Calculated properties

[DFT-LDA] In2B2N3Sb (Amm2, #38) (remark: doubtful: it includes the strain energy of another functional's geometry): ΔHf = 0.2 eV/atom
[DFT (PBE)] SiWO5 (I4mm) (remark: without LO-TO splitting): maximum zone-center phonon frequency (no LO-TO splitting) = 1062 cm-1
[PBEsol+D3(BJ)] GaTe, isolated sheet, uniaxially strained in-plane by +3%, normal to a shortest lattice vector: strain energy = 6.009 meV per atom, σ2D (uniaxial, tensile positive) = 1.744 N/m
[HSE06@PBE] WO3 (Cmcm, #63): calculated Eg^dir = 3.019 eV [measured: WO3 (P21/c): smallest direct gap 3.5 eV (direct optical gap, photoelectrochemical)]
[DFT (PBE)] ordered MgS0.5Se0.25Te0.25 (Cmmm, #65): electron band mass = 0.26 m_e
[DFT (PBE)] MgGeN2 (R3m, #160), under biaxial strain of +2% in the (0001) plane: strain energy = 8.894 meV per atom, mean in-plane normal stress in the tension-positive convention = 5.602 GPa
[DFT (PBEsol)] Pb5C2Ge2Sn (R3m, #160): N(E) within ~0.2 eV of EF = 0.459 states/eV per atom
[DFT (PBE)] Li2NbSbSe6 (R-3, #148): N(E) within ~0.2 eV of EF = 0.609 states/eV per atom, elastic stiffness coefficient c11 = 46.09 GPa, elastic stiffness coefficient c12 = 15.85 GPa, elastic stiffness coefficient c13 = 21.99 GPa, elastic stiffness coefficient c33 = 35.98 GPa, elastic stiffness coefficient c44 = -24.27 GPa
[DFT (PBE)] CsCl-type CuZr: N(E) within ~0.2 eV of EF = 1.418 states/eV per atom, average band velocity magnitude at EF = 2.830 10⁵ m/s
[DFT (PBEsol)] Fe3CoPt3Ni5 (Pmm2), +1% biaxial strain in the (001) plane: longest center-to-vertex distance in the Fe coordination polyhedron = 2.580 Å, strain along the (001) plane normal = -1.087 %
[DFT (PBEsol)] rock-salt ZrN (Fm-3m): cell volume per atom = 12 Å3/atom [measured: volume 11.99 Å³/atom (diffraction)]
[r2SCAN meta-GGA] ordered In1.5Al0.5PN (Ima2, #46): ΔHf = -0.3 eV/atom